VLa3SrO8 (Cmcm, #63)
functional: r2SCAN
mean atomic volume: 16.2 Å³ per atom

Ga2IrNi3Mn2 (P-4m2, #115)
functional: r2SCAN
mean atomic volume: 12.6 Å³ per atom

CoScGe2 (Pbam, #55)
functional: r2SCAN
mean atomic volume: 15.2 Å³ per atom
measured: volume = 15.38 Å³/atom (diffraction)

In4YI7 (C2/m, #12)
functional: r2SCAN+rVV10
mean atomic volume: 40.3 Å³ per atom

InAg3Cl8 (C2/m, #12)
functional: r2SCAN+rVV10
mean atomic volume: 24.1 Å³ per atom

Ga3Ru4W (R-3m, #166)
functional: r2SCAN
mean atomic volume: 13.8 Å³ per atom

Rh14NiMg (P4/mmm, #123)
functional: r2SCAN
mean atomic volume: 13.7 Å³ per atom

SrCa7Mn5Ti3O22 (P1)
functional: r2SCAN+U
mean atomic volume: 11.8 Å³ per atom

Ir5Hf4Ca (P4/mmm, #123)
functional: r2SCAN
mean atomic volume: 18.1 Å³ per atom

Ba12SrPd7 (R-3)
functional: r2SCAN
mean atomic volume: 43.8 Å³ per atom

Zr4IrAu (P4/mmm)
functional: r2SCAN
mean atomic volume: 20.3 Å³ per atom

FeCuLaCaO6 (Pc, #7)
functional: r2SCAN+U
mean atomic volume: 11.2 Å³ per atom

Au3Pd4Mn2 (C2/m, #12)
functional: r2SCAN
mean atomic volume: 15.8 Å³ per atom

CaLa2Cu3 (P4/mmm)
functional: r2SCAN
mean atomic volume: 23.6 Å³ per atom

Ba4SbAsI2 (P2/m)
functional: r2SCAN+rVV10
mean atomic volume: 43.3 Å³ per atom

PdNi3N (Cmmm, #65)
functional: r2SCAN
mean atomic volume: 10.7 Å³ per atom

TcTlLiCl6 (P-31c, #163)
functional: r2SCAN+rVV10
mean atomic volume: 26.7 Å³ per atom

Mo13Mn3 (Amm2)
functional: r2SCAN
mean atomic volume: 15.3 Å³ per atom

Pt3In2Bi (Cmcm)
functional: r2SCAN
mean atomic volume: 21.1 Å³ per atom

Cs4Pu3O10 (P-1)
functional: r2SCAN+U
mean atomic volume: 18.6 Å³ per atom

AmCu2LaSrO6 (I4mm, #107)
functional: r2SCAN
mean atomic volume: 13.2 Å³ per atom

PuAc2Rb3Te6 (C2/m, #12)
functional: r2SCAN+rVV10
mean atomic volume: 41.5 Å³ per atom

AlPt6Y2 (C2/m, #12)
functional: r2SCAN
mean atomic volume: 18.0 Å³ per atom

Zr3IrPd (Cmcm)
functional: r2SCAN
mean atomic volume: 19.1 Å³ per atom